Formula	Symmetry	Case	Method	Remark	Result	lab value
Hf₆O	P3̄1m	-	DFT (PBEsol)	-	formation energy from the elements -0.9 eV atom⁻¹	-
Nb₂TaMoP₄	P6̄m2	-	r2SCAN+rVV10	doubtful: it includes the strain energy of another functional's geometry	formation energy from the elements -1.0 eV atom⁻¹	-
bismuth tellurium iodide	-	sheet, biaxial in-plane strain ε = +0.75%	PET-OMAD-S (machine-learned potential)	without LO-TO splitting	highest phonon wavenumber at q = 0 (without LO–TO splitting) 146 1/cm	-
HfV₂TaN₄	P3m1	-	DFT (PBE)	-	D(E) averaged from about 0.4 eV below to about 0.4 eV above E_F 0.406 states/eV per atom	-
B₂NAs	P6̄m2	-	rev-vdW-DF2	-	volume per atom 13 Å³/atom	-
C₅Si₃	P3m1	under 2 GPa pressure	DFT (PBEsol)	-	D(E) averaged from about 0.2 eV below to about 0.2 eV above E_F 0.196 states/eV per atom	-
fluorite-type nickel disilicide	-	(001)-plane biaxial strain: +2%	DFT (PBEsol)	-	D_calc 4.789 g/cc; mean nearest-neighbour distance 2.349 Å; smallest first-neighbour distance of silicon 2.349 Å; longest Si–X distance (X = first-shell neighbor) 2.349 Å; out-of-plane strain ε_⊥ for the (001) orientation -2.754 %	unstrained NiSi2 (cubic, Fm-3m): density = 4.83 g/cm³ (298 K)
indium orthoniobate	I4̄m2	in the ScNbO₄ lattice	DFT (PBEsol)	-	computed lowest direct band-gap energy E_dir 2.485 eV	-
Y₂InGaS₆	P6̄m2	-	DFT (PBEsol)	-	computed VBM–CBM gap 0.3 eV	-
ordered BiTe₀.₅Se₀.₅	P3m1	-	PBE+D3(BJ)	-	lattice parameter along the a axis 4.319 Å; c lattice constant 23.13 Å; D_calc 8.329 g/cc; mean nearest-neighbour distance 3.016 Å; smallest first-neighbour distance of bismuth 2.907 Å; longest Bi–X distance (X = first-shell neighbor) 3.392 Å	-
CoRuNi	P3m1	-	vdW-DF-cx	-	computed VBM–CBM gap 0.0 eV	-
Li₅SbO	F4̄3m	-	DFT (PBE)	-	conduction-band effective mass 0.13 mₑ	-
CaCl2	Fm-3m	-	r2SCAN meta-GGA	-	VRH shear modulus G 14.73 GPa; Young's modulus E in the Hill approximation 39.72 GPa; elastic tensor component C11 96.77 GPa; elastic tensor component C12 17.09 GPa; elastic tensor component C44 6.43 GPa	-
Mg₅ZnO₆	C2/m	(001)-plane biaxial strain: -2.4%	rigid-ion Morse (force field)	-	volume per atom 9 Å³/atom	-
Ni₂Cu₃Al₅	P4/mmm	-	r2SCAN meta-GGA	-	formation energy from the elements -0.4 eV atom⁻¹	-
Li₂PbWO₆	P4/m	-	r2SCAN meta-GGA	doubtful	hole conductivity effective mass (directional harmonic mean) 1.775 mₑ	-
WMoSTe₂Se	Pmn2₁	biaxially strained by +3.6% in the (010) plane, cell otherwise fixed	PBE+D3(BJ)	-	mean nearest-neighbour distance 2.571 Å; smallest first-neighbour distance of molybdenum 2.433 Å; longest Mo–X distance (X = first-shell neighbor) 2.744 Å	-
ordered Ge₀.₇₅Si₀.₂₅O₂	Cmmm	-	MACE-MPA-0 (machine-learned potential)	-	volume per atom 9 Å³/atom	-
CdSn₃O₄	P4mm	-	r2SCAN meta-GGA	-	hole conductivity effective mass (directional harmonic mean) 0.902 mₑ	-
GdPtSi₂	Immm	-	PBE+U	-	volume per atom 18 Å³/atom	-
ordered W₀.₇₅Mo₀.₂₅O₃	I4mm	(100)-plane biaxial strain: -0.75%	DFT (PBE)	-	computed lowest direct band-gap energy E_dir 0.290 eV	-
Cr₂OTeI₂	Pmm2	-	rev-vdW-DF2	-	net magnetization 1.0 μB per atom	-
dichromium pentafluoride	C2/c	-	r2SCAN meta-GGA	-	largest on-site spin moment 3.003 μ_B	ordered moment = 2.66 μB (for Cr, 2 K, neutron powder diffraction)
Sr2RuFeO6	P4/mmm	-	HSEsol	-	largest on-site spin moment 3.963 μ_B	-
gallium monoselenide	-	sheet	PW91	-	computed lowest direct band-gap energy E_dir 2.216 eV	-
RbLaAsCl	R3m	(0001)-plane biaxial strain: -1%	SevenNet-0 (machine-learned potential)	-	volume per atom 34 Å³/atom	-
rhombohedral barium metatitanate	-	ε_[0001] = -1%, uniaxial	PBEsol0	-	computed lowest direct band-gap energy E_dir 5.133 eV	unstrained BaTiO3 (tetragonal, P4mm): smallest direct gap = 3.13 eV (single crystal, 298 K, from k^2 extrapolation, optical absorption edge)
Cu	Fm-3m	+3% uniaxial strain along [111]	PW91	-	volume per atom 12 Å³/atom	unstrained Cu (Fm-3m): volume = 11.81 Å³/atom (diffraction)
In₃GaSe₃S	P3m1	(0001)-plane biaxial strain: +0.5%	PBE+D3(BJ)	-	lattice parameter along the a axis 3.948 Å; c lattice constant 16.38 Å; D_calc 5.131 g/cc; mean nearest-neighbour distance 2.590 Å; smallest first-neighbour distance of indium 2.554 Å; longest In–X distance (X = first-shell neighbor) 2.798 Å	-
CuPO₂	P4mm	-	SevenNet-l3i5 (machine-learned potential)	-	formation energy from the elements -0.4 eV atom⁻¹	-
ordered Al₀.₇₅Ga₀.₂₅As	P4̄3m	(111)-plane biaxial strain: +1.5%	PBEsol+D3(BJ)	-	hole conductivity effective mass (directional harmonic mean) 0.157 mₑ	-
CaIn₂	P6₃/mmc	(0001)-plane biaxial strain: +2.4%	revTPSS	-	computed VBM–CBM gap 0.0 eV	-